First-principles data

* KSiH₃ (R3m): r2SCAN atomic volume 18.4 Å^3/atom [observed: KSiH3 (Pnma): volume = 16.26 Å³/atom (diffraction)]
* Ru₃B (P6̄m2): time-dependent LDA energy loss at the strongest EEL peak by time-dependent density functional theory 29.8 eV
* RbAu (Cmcm): r2SCAN+rVV10 calculated minimum direct band gap 0.22 eV
* BaBr2 (P-6), temperature: 300: r2SCAN+rVV10 lattice thermal conductivity along the most conductive direction at room temperature (BTE, r2SCAN) 0.52 W/mK, isotropic average of the lattice thermal conductivity tensor at room temperature without isotopic disorder (phonon Boltzmann equation, r2SCAN meta-GGA) 0.48 W/mK, fractional four-phonon contribution to the inverse lifetime of heat-carrying phonons at room temperature from Boltzmann transport theory at the r2SCAN level 12 %, phonon mean free path at which the normalized cumulative κ_L reaches 0.5 (BTE with r2SCAN, T = 300 K) 8.9 nm